Simulation summary

With TASK, we obtain for a Se substitutional on Sb (Se_Sb) in ordered Cs2AuAs0.5Sb0.5 in Amm2, no. 38 (substituted fraction x = 1/4) a calculated max. energy gap near E_F of 1.695 eV and a calculated highest occupied to lowest unoccupied eigenvalue gap of 0.000 eV. Calculations on a Nb substitutional on Al (Nb_Al) in 2H delafossite silver aluminate (substituted fraction x = 1/8) with r²SCAN+D3(BJ) yield a calculated max. energy gap near E_F of 0.739 eV and a calculated highest occupied to lowest unoccupied eigenvalue gap of 0.686 eV. Measurements on undoped AgAlO2 (β, cristobalite type) find a band gap of 2.95 eV. Calculations on an As substitutional on Se (As_Se) (site 2 of 4) in a sheet of WMo2Se4Te2 (substituted fraction x = 1/12) with PBEsol yield a calculated max. energy gap near E_F of 1.388 eV and a calculated highest occupied to lowest unoccupied eigenvalue gap of 0.000 eV. With MS-B86bl, we obtain for a P substitutional on Ga (P_Ga) in chalcopyrite silver gallium telluride (substituted fraction x = 1/8) a calculated max. energy gap near E_F of 0.419 eV and a calculated highest occupied to lowest unoccupied eigenvalue gap of 0.419 eV. In experiments on undoped AgGaTe2 (I-42d), the band gap is 1.32 eV. Calculations on a neutral Sr-on-Ba antisite (Sr_Ba) (12-fold site) in Ba3SrTa2O9 in P6_3/m, no. 176 (30-atom host supercell) with mBJ yield a calculated max. energy gap near E_F of 5.280 eV and a calculated highest occupied to lowest unoccupied eigenvalue gap of 5.280 eV. With r²SCAN+D3(BJ), we obtain for calcium orthostannate (Ca2SnO4) in Pbam, no. 55 a calculated max. energy gap near E_F of 3.583 eV and a calculated highest occupied to lowest unoccupied eigenvalue gap of 3.583 eV. Measurements on it find a band gap of 5.05 eV. With evGW@r²SCAN, we obtain for a Te substitutional on Br (Te_Br) in BeCu2Br4 in I-42m, no. 121 (substituted fraction x = 1/20) (remark: doubtful) a calculated max. energy gap near E_F of 1.893 eV and a calculated highest occupied to lowest unoccupied eigenvalue gap of 1.893 eV. With TPSSh, we obtain for a Pb substitutional on Sc (Pb_Sc) (site 2 of 2) in Y2Sc2GaN5 in R3m, no. 160 (substituted fraction x = 1/6) a calculated max. energy gap near E_F of 0.662 eV, a total spin moment m_s of the cell of 1 Bohr magnetons and a maximum site-projected spin moment of 0.229 Bohr magnetons. With HSE06, we obtain for CsNa2YBr6 in R3 a calculated max. energy gap near E_F of 5.554 eV and a calculated highest occupied to lowest unoccupied eigenvalue gap of 5.554 eV. With rev-vdW-DF2, we obtain for W2MoSe2Te4 in P3m1 a calculated max. energy gap near E_F of 0.528 eV and a calculated highest occupied to lowest unoccupied eigenvalue gap of 0.528 eV. Calculations on a neutral O vacancy (V_O) (site 6 of 8) in ordered Hf0.5Zr0.5GeO4 in Pm, no. 6 (24-atom host supercell) with PBEsol yield a calculated max. energy gap near E_F of 1.817 eV and a calculated highest occupied to lowest unoccupied eigenvalue gap of 1.817 eV. With HSE06+D3, we obtain for Hg3ZrSe2Cl6 in P2_1/c, no. 14 a calculated max. energy gap near E_F of 3.904 eV and a calculated highest occupied to lowest unoccupied eigenvalue gap of 3.904 eV. With HSE06, we obtain for a neutral O vacancy (V_O) in strontium hafnate (SrHfO3) in R-3c, no. 167 (30-atom host supercell) a calculated max. energy gap near E_F of 3.102 eV and a calculated highest occupied to lowest unoccupied eigenvalue gap of 1.819 eV. Measurements on undoped SrHfO3 (cubic perovskite, Pm-3m) find a band gap of 6.1 eV. With LDA, we obtain for a neutral Li interstitial (Li_i) in wurtzite aluminum arsenide (48-atom host supercell) a calculated max. energy gap near E_F of 1.550 eV and a calculated highest occupied to lowest unoccupied eigenvalue gap of 0.000 eV. Measurements on undoped AlAs (zincblende, F-43m) find a band gap of 2.15 eV (298 K). With DD-r²SCANH, we obtain for Mg2CuGaSe4 in I-42m, no. 121 a calculated max. energy gap near E_F of 2.558 eV and a calculated highest occupied to lowest unoccupied eigenvalue gap of 2.558 eV. With HSE06+D3(BJ), we obtain for a neutral Sn vacancy (V_Sn) (site 2 of 2) in Zr2Sn3S10 in P-3m1, no. 164 (45-atom host supercell) a calculated max. energy gap near E_F of 0.695 eV and a calculated highest occupied to lowest unoccupied eigenvalue gap of 0.695 eV. With HSE06, we obtain for Ca3MgO4 in Cmmm, no. 65 a calculated max. energy gap near E_F of 5.617 eV and a calculated highest occupied to lowest unoccupied eigenvalue gap of 5.617 eV. Calculations on B substituting for Si (next to 4 Si) in GeSi2 in P2/m (3.12% B) with GFN1-xTB (tight binding) yield a calculated max. energy gap near E_F of 0.256 eV and a calculated highest occupied to lowest unoccupied eigenvalue gap of 0.000 eV. Calculations on strontium orthostannate (Sr2SnO4) in Cmce, no. 64 with M06-SX yield a calculated max. energy gap near E_F of 5.149 eV and a calculated highest occupied to lowest unoccupied eigenvalue gap of 5.149 eV. In the lab, Sr2SnO4 (Cmce) shows an optical gap of 4.6 eV (roughly, at an unstated temperature, by optical absorption). With PBEsol, we obtain for NaGdSe2 in R-3m, no. 166 a calculated max. energy gap near E_F of 1.322 eV and a calculated highest occupied to lowest unoccupied eigenvalue gap of 1.322 eV. Calculations on a neutral O interstitial in Sr2BiNbO6 in R3 (30-atom cell) with HSE06 (remark: doubtful) yield a calculated max. energy gap near E_F of 1.437 eV. Calculations on Ga substituting for Zn (site 1 of 3) in Cd3Zn3STe5 in P1 (1 in 6) with r2SCAN yield a calculated max. energy gap near E_F of 0.918 eV and a calculated highest occupied to lowest unoccupied eigenvalue gap of 0.000 eV. With LDA, we obtain for lithium aluminum selenide (LiAlSe2) in Pna2_1, no. 33 a calculated max. energy gap near E_F of 2.931 eV and a calculated highest occupied to lowest unoccupied eigenvalue gap of 2.931 eV. Measurements on LiAlSe2 (Pna21) find a band gap of 3.6 eV (powder, optical band gap). Calculations on neutral interstitial K (K_i) in K2Mn3S4 in P2/c, no. 13 (36-atom host supercell) with HSE06 (remark: not the ground state) yield a calculated max. energy gap near E_F of 2.086 eV, a total spin moment m_s of the cell of 59 Bohr magnetons and a maximum site-projected spin moment of 4.450 Bohr magnetons. Calculations on a Sn substitutional on Ga (Sn_Ga) (site 2 of 2) in manganese gallate (MnGa2O4) in I-4, no. 82 (substituted fraction x = 1/10) with HSE06 (remark: doubtful: the moment doesn't fit the electron count, so bands are partly filled on this k-mesh) yield a calculated max. energy gap near E_F of 1.797 eV, a calculated highest occupied to lowest unoccupied eigenvalue gap of 0.000 eV, a total spin moment m_s of the cell of 25.75 Bohr magnetons and a maximum site-projected spin moment of 4.548 Bohr magnetons. Calculations on a Zn substitutional on Al (Zn_Al) (site 1 of 3) in Ga3Al3P5Sb in P3m1, no. 156 (substituted fraction x = 1/9) with GAM yield a calculated max. energy gap near E_F of 0.205 eV and a calculated highest occupied to lowest unoccupied eigenvalue gap of 0.000 eV. With r²SCAN0, we obtain for a Cd substitutional on Sc (Cd_Sc) in KScTi2O6 in C2/c, no. 15 (substituted fraction x = 1/4) a calculated max. energy gap near E_F of 4.489 eV, a calculated highest occupied to lowest unoccupied eigenvalue gap of 0.963 eV, a total spin moment m_s of the cell of 1 Bohr magnetons and a maximum site-projected spin moment of 0.329 Bohr magnetons. Calculations on Pt substituting for Bi (site 2 of 2) in BiTaO4 in P-1 (1 in 4) with LDA yield a calculated max. energy gap near E_F of 2.251 eV and a calculated highest occupied to lowest unoccupied eigenvalue gap of 0.000 eV. Measurements on undoped BiTaO4 (P-1) find a band gap of 2.77 eV (powder, UV-visible diffuse reflectance). With LDA, we obtain for In substituting for Ti in TiSi5C6 in R3 (1 in 4) a calculated max. energy gap near E_F of 1.363 eV and a calculated highest occupied to lowest unoccupied eigenvalue gap of 0.000 eV. Calculations on a neutral O vacancy (V_O) (3-fold site) in K3AlO3 in C2/m, no. 12 (28-atom host supercell) with HSE06 yield a calculated max. energy gap near E_F of 2.593 eV and a calculated highest occupied to lowest unoccupied eigenvalue gap of 2.593 eV. With HSE06, we obtain for a Se substitutional on P (Se_P) (site 2 of 5) in B6P5As in Cm, no. 8 (substituted fraction x = 1/10) a calculated max. energy gap near E_F of 1.522 eV and a calculated highest occupied to lowest unoccupied eigenvalue gap of 0.000 eV. With PBEsol, we obtain for a neutral K vacancy (V_K) in potassium tetraiodoaurate (KAuI4) in P2_1/c, no. 14 (24-atom host supercell) (remark: doubtful: the moment doesn't fit the electron count, so bands are partly filled on this k-mesh) a calculated max. energy gap near E_F of 0.371 eV and a calculated highest occupied to lowest unoccupied eigenvalue gap of 0.000 eV.